First-principles data

- hexagonal-diamond Ge (space group P63/mmc), (0001) surface, 13.4 Å film, hydrogen-capped: HSE06 theoretical smallest direct gap 0.604 eV
- YAlO3 (space group Pnma), point defect Al_Y^{×}, 40-atom supercell, referenced to the pure elements: r2SCAN formation energy 3.87 eV
- SiC (space group P6_3/mmc), (10-10) slab, 4.9 Å thin film: LDA density of states within about 0.2 eV of the Fermi level 0.169 states/eV per atom
- AlN (space group F-43m), P substituting for N, 1 in 27: SCAN theoretical widest gap near the Fermi level 2.813 eV, theoretical gap between filled and empty levels 2.813 eV [observed: undoped AlN (zincblende, F-43m): band gap = 5.4 eV (0 K)]
- Ba2HfZrO6 (space group P4/mmm), point defect v_O^{×} (next to 1 Hf and 1 Zr), 30-atom supercell, referenced to the pure elements: PBE formation energy 6.53 eV
- Fe, (110) film, about 10 Å thick, with Ru for the outermost Fe: PBE net magnetic moment 1.49 μB per atom
- ScSbO4 (space group I-4), point defect F_O, dopant: F, 6.25%: PBE0 theoretical gap between filled and empty levels 2.801 eV, net spin moment of the cell 1 μB, largest spin moment on one atom 0.216 μB
- ZrTiCoSi2 (space group I-4m2), point defect Ta_Ti, dopant: Ta, 20%: PBEsol density of states within about 0.4 eV of the Fermi level 0.853 states/eV per atom, spin polarisation near the Fermi level 16.74 %, net spin moment of the cell 5.513 μB, largest spin moment on one atom 0.746 μB
- Na2Te (space group Pnma), (010) slab, 7.2 Å thin film: PBE0@PBE theoretical smallest direct gap 3.033 eV
- ZrSi2 (space group Cmcm), (001) surface, 7.4 Å film: PBE surface energy 1.51 J/m²
- CuFeSe2 (space group P4/nmm), point defect Co_Cu, dopant: Co, 25%: rev-vdW-DF2 density of states within about 0.4 eV of the Fermi level 0.892 states/eV per atom, spin polarisation near the Fermi level -16.83 %, net spin moment of the cell 3.046 μB, largest spin moment on one atom 1.676 μB
- CuSn4 (space group Ccce), (110) slab, 5.5 Å thin film: PBEsol surface energy 0.48 J/m²
- Th4AsP3 (space group Im-3m), Sn substituting for As, 1 in 4: PET-MAD-S 1.6 (machine-learned potential) substitution energy 1.92 eV
- Hf6ZrTiO16 (space group Amm2): PBEsol volume 10.9 Å³ per atom
- CdZnSnO4 (space group Imma), point defect v_Zn^{×}, supercell size: 28 atoms: PBEsol mean outward shift of the defect site's first shell of neighbours 0.138 Å, largest shift of a host atom 0.150 Å
- LaYNb2O8 (space group C2), point defect La_Nb^{×} (site 2 of 2), supercell size: 24 atoms: PBEsol net spin moment of the cell 2 μB, largest spin moment on one atom 0.291 μB
- WZ AlAs, point defect Se_As, on 1 of 18 sublattice sites: r2SCAN+D3(BJ) (remark: doubtful: it includes the strain energy of another functional's geometry) substitution energy 0.73 eV
- In3GaScAlN6 (space group Cm): r2SCAN (remark: doubtful) hole mass (harmonic mean over directions) 0.565 m_e
- Hf3C2N (space group I4/mmm): AM05 density of states within about 0.2 eV of the Fermi level 0.196 states/eV per atom
- InAlPSb (space group R3m), (11-20) slab, 6.4 Å thin film: PET-OMat-S (machine-learned potential) surface energy 0.37 J/m²
- Zr4C3N (space group Pm-3m): PBE (remark: doubtful) density of states within about 0.4 eV of the Fermi level 0.207 states/eV per atom
- alpha-TiCl3, point defect H_i^{×}, supercell size: 32 atoms: PBE+D3(BJ) largest shift of a host atom 0.319 Å
- NaBiS2 (space group R-3m): r2SCAN volume 23.9 Å³ per atom
- SiO2, (0001) film, thickness ≈ 7 Å: HSE06@PBE theoretical band gap 5.42 eV
- Fe3Ag (space group Pm-3m), point defect v_Ag^{×}, iron-rich, 32 atoms/cell: PBEsol formation energy 3.06 eV
- In4AlP3Sb2 (space group Cm), neutral P vacancy (site 2 of 3), 30-atom cell, from the pure elements: r2SCAN formation energy 2.99 eV
- W3MoS8 (space group P-6m2), neutral S vacancy (site 4 of 4), 48-atom cell: PBE+D3(BJ) theoretical widest gap near the Fermi level 0.414 eV, theoretical gap between filled and empty levels 0.414 eV [observed: Mo0.25W0.75S2 (alloy, P63/mmc): optical gap = 1.9 eV (1 layer, reflectance contrast at room temperature)]
- CeAsS (space group P4/nmm), point defect Se_S, dopant: Se, 25%: PBE (remark: doubtful) net spin moment of the cell 2.572 μB
- rock-salt MgS (space group Fm-3m), (001) slab, 10.4 Å thin film: r2SCAN+rVV10 electron affinity 2.37 eV
- InAlAsBi (space group Pmm2), neutral In-on-Al antisite, 32-atom cell, from the pure elements: PET-OMAD-S (machine-learned potential) formation energy 0.14 eV
- wurtzite CuCl, (11-20) slab, 5.6 Å thin film: PBEsol electron affinity 3.42 eV
- TiSnSe4 (space group C2/m), sheet, layer number N = 1: LDA density of states within about 0.2 eV of the Fermi level 0.220 states/eV per atom